Calculated properties

Task: estimate the PET-OMat-S (machine-learned potential) result for RbAuBr4 (space group P21/c).
Answer: V/N 37.6 Å3/atom
Measurements on RbAuBr4 (P21/c) find a volume of 33.87 Å³/atom (diffraction).

Task: estimate the PBE result for CuTi (space group P4/nmm) ((001)-plane biaxial strain: -3%).
Answer: near-Fermi-level density of states (DOS, window half-width ≈ 0.2 eV) 0.609 states/eV per atom, mean Fermi velocity ⟨vF⟩ 3.960 10⁵ m/s, strain energy per atom 13.14 meV per atom and mean in-plane normal stress in the tension-positive convention -4.317 GPa

Task: estimate the HSE06 result for a sheet of AuCuO4Cl2.
Answer: calculated bandgap 1.83 eV

Q: What does r2SCAN give for ordered Hf0.25Ti0.25Zr0.5O2 (space group P-1) ((001)-plane biaxial strain: +1.5%)?
A: The V/N is 12.3 Å3/atom.

Q: What does LDA give for ordered Hf0.75Zr0.25S1.25Se0.75 (space group Pm) (remark: doubtful)?
A: The electron effective mass m* is 0.45 m₀.

Task: estimate the WC result for SnAuCdLi (space group F-43m).
Answer: calculated bandgap 0.00 eV

Task: estimate the HSE06@PBE result for Al4MgZnO8 (space group F-43m) (+1% biaxial strain in the (111) plane).
Answer: calculated lowest direct bandgap 5.921 eV

Task: estimate the HSE06 result for double perovskite MoZnBa2O6 (4 GPa).
Answer: calculated lowest direct bandgap 3.647 eV